Computed values

half-Heusler ZnLiP; DFT (PBEsol); lattice constant a: 5.661 Å; density: 3.782 g/cm³; mean distance to the nearest neighbour: 2.451 Å; vs measured: a = 5.756 Å (powder)